Simulation summary

formula, space group, system, lab value, functional, remark, result
MgLiTeI, "P3m1, no. 156", -, -, TPSS, -, calculated band gap 2.98 eV
VAuO3, "Cm, no. 8", -, -, DFT-PBEsol, -, shear modulus (Hill average) 20.89 GPa; Young's modulus (Hill average) 57.71 GPa; Poisson's ratio (Hill average) 0.382; longitudinal speed of sound in a polycrystal 4.186 km/s; transverse speed of sound in a polycrystal 1.832 km/s
ZnHg2CdTe4, "P-4m2, no. 115", +1% biaxial strain parallel to (110), -, DFT-HSE06, without LO-TO splitting, highest zone-center phonon 173 cm⁻¹
AlGa3PSb3, "Cm, no. 8", +2% biaxial (010) strain at constant perpendicular cell length, -, DFT (LDA), -, calculated band gap 0.00 eV
SnZnCu2SeTe3, "Cm, no. 8", -, -, DFT-PBEsol, without LO-TO splitting, highest zone-center phonon 204 cm⁻¹
CdAuCuSiTe4, "I-4, no. 82", -, -, DFT-r2SCAN, -, volume 29.4 Å³ per atom
CoBaAsO6, "P312, no. 149", -, -, DFT-PBEsol, -, lowest optical phonon at the zone centre (negative if imaginary) 92.26 cm⁻¹
trigonal Cs3Bi2Cl9, P-3m1, -, "Cs3Bi2Cl9 (Pnma): smallest direct gap 4.42 eV (295 K, continuum onset)", DD-r²SCANH, -, calculated smallest direct gap 5.268 eV
Sn4Te5, "I4/m, no. 87", -, -, DFT-PBEsol, without LO-TO splitting, highest zone-center phonon 121 cm⁻¹
In3AlAs2Sb2, P3m1, -, -, DFT-r2SCAN, -, lowest optical phonon at the zone centre (negative if imaginary) 28.75 cm⁻¹; mean lattice thermal conductivity at 300 K 9.122 W/(m K); lattice thermal conductivity across the c axis at 300 K 10.30 W/(m K); mean lattice thermal conductivity at 300 K with a single isotope of each element 9.147 W/(m K)
BeCdSe2, Cm, -0.75% biaxial strain in the (010) plane, -, DFT-r2SCAN, -, static dielectric constant 9.4
Pt2CsFr3H4, "Amm2, no. 38", +3% biaxial strain parallel to (100), -, DFT-PBEsol, -, volume 27.1 Å³ per atom
MoGaB4, Immm, -, -, DFT (LDA), -, density of states within about 0.2 eV of the Fermi level 0.384 states/eV per atom
InNa4I5, "Immm, no. 71", -, -, r²SCAN+D4, -, formation energy -1.44 eV per atom
Cs2K2GaI5, C2, -, -, SG4, doubtful: it includes the strain energy of another functional's geometry, energy of mixing from K4GaI5 and Cs4GaI5 in the I4 structure 11.78 meV/atom
Sb2O2Se, I4/mmm, -, -, SCAN, doubtful: it includes the strain energy of another functional's geometry, formation energy -0.91 eV per atom
Ni2ZnSb, "Fm-3m, no. 225", at the lattice parameters of MgNi2Sb, -, DFT-PBEsol, -, density of states within about 0.2 eV of the Fermi level 0.387 states/eV per atom; mean Fermi velocity 6.335 10⁵ m/s; largest spin moment on one atom 0.000 μB
Rb6OTe2, "P-3m1, no. 164", -, -, DFT-HSE06, -, calculated smallest direct gap 2.435 eV
Cu, -, -1% strain applied along the [001] axis, -, MEAM (force field), -, "energy relative to the unstrained cell 0.265 meV/atom; uniaxial stress, positive in tension -0.709 GPa"
HfTiIr2Cu2Ga2, P-4m2, -, -, r²SCAN+SOC, -, density of states within about 0.2 eV of the Fermi level 0.641 states/eV per atom
LaSb2O4I, "P4/mmm, no. 123", -, -, DFT-r2SCAN, -, density 6.472 g/cm³; mean distance to the nearest neighbour 2.401 Å; lattice constant a 3.905 Å; lattice constant c 9.648 Å; mean distance from the Sb site to its 4 nearest neighbours 2.188 Å
Ba3BiO, Pm-3m, -, -, DFT-r2SCAN, without LO-TO splitting, highest zone-center phonon 207 cm⁻¹
Zr5Ni3, P4/mmm, -, -, HSEsol+SOC, -, volume 17.5 Å³ per atom
Pt2RhSc, "P4/mmm, no. 123", +1% strain applied along the [100] axis, -, HISS, -, lowest optical phonon at the zone centre (negative if imaginary) 125.6 cm⁻¹